Y2PtAl [Amm2] was studied in DFT-r2SCAN, where its mean atomic volume equals 23 Å^3/atom.
Within r2SCAN+D3(BJ), rock-salt ZnSe is found to have a mean atomic volume of 18 Å^3/atom. Experiment gives ZnSe (F-43m) a volume of 22.76 Å³/atom (diffraction).